Computed values

* InNaTe2 [I4/mcm, no. 140]: DFT (PBEsol) elastic stiffness constant C11 27.57 GPa, elastic stiffness constant C12 27.44 GPa, elastic stiffness constant C13 10.59 GPa, elastic stiffness constant C33 67.48 GPa, elastic stiffness constant C44 9.49 GPa
* Cs2Ge2Br3I3 [Cm], -2.4% biaxial strain in the (001) plane: DFT (PBEsol) unit-cell parameter a 7.937 Å, b 7.889 Å, unit-cell parameter c 11.50 Å, mass density 4.756 g/cm³, nearest-neighbor distance averaged over all atoms 2.913 Å, smallest first-neighbour distance of iodine 2.793 Å
* V2TiAgO6 [Cm, no. 8]: DFT (PBEsol) mass density 4.385 g/cm³, nearest-neighbor distance averaged over all atoms 1.933 Å, unit-cell parameter a 12.46 Å, b 2.946 Å, unit-cell parameter c 8.582 Å, conventional-cell β 121.7 °
* NbOTe [Pmn21, no. 31], external pressure of 20 GPa: DFT (PBEsol) unit-cell parameter a 3.413 Å, b 5.060 Å, unit-cell parameter c 5.388 Å, mass density 8.441 g/cm³, nearest-neighbor distance averaged over all atoms 2.221 Å, smallest first-neighbour distance of oxygen 1.986 Å
* CaZrNi6Si4 [P6/mmm]: DFT (PBE) V/N 13.7 A^3/atom
* PdCu2O4 [I41/a], on the lattice of NiCu2O4: HSE06 hybrid DFT calculated E_gap 0.00 eV
* Pt4GeSi3 [Pm, no. 6], under biaxial strain of -1.2% in the (100) plane: DFT (PBEsol) mean density of states in a window of roughly ±0.2 eV centred on EF 0.239 states/eV per atom, elastic strain energy 4.054 meV/atom, average in-plane normal stress (+ tensile, − compressive) -3.337 GPa
* SiGe [Pmma], at 6 GPa: SCAN V/N 20.1 A^3/atom
* Si2GeO6 [C222, no. 21]: SevenNet-0+D3(BJ) (machine-learned potential) V/N 14.7 A^3/atom
* AuAlSn2O6 [Pmm2], at 5 GPa: PET-MAD-S 1.6 (machine-learned potential) V/N 12.3 A^3/atom
* cubic TiSrO3 [Pm-3m, no. 221], under biaxial strain of +1.5% in the (111) plane, other dimensions fixed: GW (G₀W₀@PBE) calculated minimum direct band gap 3.499 eV [lab value: unstrained TiSrO3 (Pm-3m): smallest direct gap = 3.74 eV (photoelectrolysis quantum efficiency)]
* CuCo3WTa [R3m, no. 160], under biaxial strain of -0.5% in the (0001) plane: DFT-LDA strain perpendicular to the (0001) plane 0.386 %
* NiIrCoSi6 [P3m1, no. 156]: MACE-MPA-0 (machine-learned potential) V/N 14.0 A^3/atom
* Cd3Sn5O8 [P4mm, no. 99]: rev-vdW-DF2 V/N 18.4 A^3/atom
* galena (PbS) [Fm-3m]: DFT (PBEsol) (remark: without LO-TO splitting) highest-frequency Γ mode without LO–TO splitting 74 cm⁻¹ [lab value: highest zone-centre phonon = 65 cm⁻¹ (at 300 K)]
* MnLi2N2 [P-3m1, no. 164], -0.75% [1-100] uniaxial strain: r2SCAN meta-GGA (remark: without LO-TO splitting) highest-frequency Γ mode without LO–TO splitting 692 cm⁻¹